CsCl-type AuSc, neutral Au vacancy by r2SCAN with the RPA's correction => energy of a vacancy of the most electronegative element with the RPA's correction 2.20 eV
spinel cadmium aluminum selenide by HSE06 => calculated least direct gap 2.52 eV [observed: CdAl2Se4 (I-4): band gap 3.08 eV (13 K, optical energy gap)]
CaAl2O4 in P4122 by an estimate of Ce³⁺'s light (PBEsol ΔSCF and a learned potential's force constants) => estimated Stokes shift of Ce³⁺ 0.24 eV, estimated width of each of Ce³⁺'s two emission bands at 300 K 211 meV
orthorhombic K₂MgO₂ in Ibam, no. 72 by r2SCAN => magnetic moment 0.0 μB/atom
(01-12) rhombohedral AlFe₃Ga surface in R-3m, no. 166 by r2SCAN (remark: perhaps lowered by a distortion) => surface energy 1.7 J/m2
rhombohedral Bi₁₂MgO₃₈Sr₇ in R3, no. 146 by r2SCANh => calculated band gap with spin-orbit coupling 1.56 eV, density 6.90 g/cm³, energy above competing phases 102 meV/atom
Tl4TeCl2 in I-42d by r2SCAN+rVV10 => elongation of the equilibrium shape 1, flatness of the equilibrium shape 1.12, mean surface energy of the equilibrium shape 0.29 J/m², formation energy of a 5 nm particle -0.744 eV per atom, sphericity of the equilibrium shape 0.96
hexagonal B₄Co₃Ru₃Y₂ in P6/mmm, no. 191 by r2SCAN => formation energy -0.4 eV/atom
tetragonal Al₄PdTi₃ in P4/mmm, no. 123 by r2SCAN => formation energy -0.6 eV/atom
orthorhombic BaNa₂Si₄ in Ima2, no. 46 by r2SCAN+rVV10 => formation energy -0.2 eV/atom
(021) orthorhombic In₄PtSr surface in Cmcm, no. 63 by r2SCAN => work function 3.3 eV
ZrCuSiAs in P4/nmm, (103) surface by r2SCAN+rVV10 => work function 4.3 eV
orthorhombic N₅NaTa₃ in Cmcm, no. 63, neutral N vacancy by r2SCAN => change of the net moment by a vacancy 0.00 μB
cubic Ba₃WO₆ (tribarium tungstate) in Fm-3m, no. 225 by HSE06 => complexity factor of the electrons in HSE06 3.8, electron mass in HSE06, in the lightest direction 0.69 mₑ, electron mass in HSE06, in the heaviest direction 0.69 mₑ, least vertical distance from the electrons' band to the next, near its edge, in HSE06 1.15 eV, assured complexity factor of the electrons in HSE06 3.8, assured density-of-states mass of the electrons in HSE06 1.66 mₑ
(10-1) monoclinic Cu₂O₅Rh surface in C2/c, no. 15 by r2SCAN => adsorption energy of whole H2 in r2SCAN -0.07 eV
(0001) rhombohedral AlO₃V surface in R3c, no. 161 by r2SCAN (remark: may be polar) => surface energy 1.6 J/m2
triclinic O₃₉Sr₁₆V₁₂ in P1, no. 1, element: V by PBEsol+U+V (U and V by linear response) => largest moment of an atom by PBEsol+U+V 1.45 μB
tetragonal Se₄Ta in P4/mcc, no. 124 by r2SCAN => magnetic moment 0.0 μB/atom
rhombohedral MgO₆Ti₂Zn in R3, no. 146 by r2SCAN+rVV10 => density 4.59 g/cm³, energy above competing phases -2 meV/atom, cohesive energy 6.05 eV/atom
Pr2Sn3Bi in Amm2 by r2SCAN (remark: 4f moments left out) => magnetic moment 0.0 μB/atom
La3Mg3Ru2 in C2/m by r2SCAN+rVV10 => bulk modulus 47 GPa
cubic Bi₁₂GeO₂₀ in I23, no. 197 by r2SCAN with spin-orbit coupling => band gap with spin-orbit coupling in r2SCAN 2.62 eV [observed: optical gap 3.0 eV (approximate absorption edge)]
orthorhombic KLiO in Cmce, no. 64, start: r²SCAN by G₀W₀@r2SCAN => least direct gap by G0W0 from r2SCAN 5.20 eV, excess of the least direct gap over the band gap by G0W0 from r2SCAN 0.00 eV
monoclinic Cs₂Hf₂O₅ in C2/m, no. 12 by r2SCAN => formation energy -3.0 eV/atom